Calculations on Ge1 Mn1 Zr1 [P-62m, No. 189] with PET-OMat-S (machine-learned potential) yield a bulk modulus K of 103 GPa.
With r2SCAN+D3(BJ), we obtain for hafnium pentatelluride (HfTe5) [Cmcm, No. 63] (-1.5% [100] uniaxial strain) a volume of 33.2 Å³/atom. Experiment gives unstrained HfTe5 (Cmcm) a volume of 32.95 Å³/atom (diffraction).
With PET-OMat-S (machine-learned potential), we obtain for Cr1 F6 Mn1 [R-3, No. 148] a lowest zone-center optical phonon frequency (negative if imaginary) of -455.7 1/cm.
With vdW-DF-C09, we obtain for ordered In0.25Ga0.75S [R3m, No. 160] (4 GPa) a calculated min. direct gap of 1.335 eV.
Calculations on ZnMn2GeO6 [R3] with r²SCAN yield a magnetic moment per atom of 0.20 μ_B/atom.
With OFR2, we obtain for cobalt disilicide (CoSi2) [Pnnm, No. 58] a formation enthalpy of -0.18 eV/atom. Experimentally, CoSi2 (CaF2 type, Fm-3m) has a formation enthalpy of -23.6 kcal/mol, or -0.341 eV/atom (298 K).
Calculations on ordered In0.125Ga0.875Se0.875S0.125 [P3m1, No. 156] (+2% (0001) biaxial strain) with r2SCAN+D3(BJ) yield a m_e* of 0.14 m0.
With HSE06+D3, we obtain for C2 N2 Te2 [P212121, No. 19] (1 GPa) (remark: doubtful) a direction-averaged hole mass m_h (harmonic mean) of 2.445 m0.
With PBEsol+SOC, we obtain for ordered NaHgGe0.5Sn0.5 [P-6m2, No. 187] (remark: without LO-TO splitting) a maximum zone-center phonon frequency (no LO-TO splitting) of 185 1/cm.
Calculations on LaRuFeSi2 [I-4m2] with GGA-PBEsol (remark: without LO-TO splitting) yield a maximum zone-center phonon frequency (no LO-TO splitting) of 436 1/cm.
With MS2, we obtain for Cs6 O1 Se2 [P-3m1, No. 164] (in the Rb6OSe2 lattice) a m_e* of 0.67 m0.
Calculations on Ag3 Ba4 Rh1 [R-3m, No. 166] with r²SCAN yield an elastic tensor component C33 of 51.42 GPa, an elastic tensor component C44 of 12.36 GPa, a Hill-averaged Poisson ratio of 0.348, a polycrystalline longitudinal sound velocity of 2.589 km s⁻¹, a v_t (polycrystal) of 1.249 km s⁻¹ and an elastic Debye temperature θ_D of 132.2 K.
With GGA-PBEsol, we obtain for Br3 K1 Yb1 [Pm-3m, No. 221] (remark: doubtful) a direction-averaged hole mass m_h (harmonic mean) of 1.282 m0.
Calculations on Cs2 Hf1 Pb1 Se4 [P2/m, No. 10] with r2SCANh yield a volume of 32.2 Å³/atom.
Calculations on Ca2CoAlO6 [C2/m] with OFR2 yield a magnetic moment per atom of 0.20 μ_B/atom.
Calculations on GaSeF [P63mc] with r²SCAN yield a m_e* of 0.07 m0.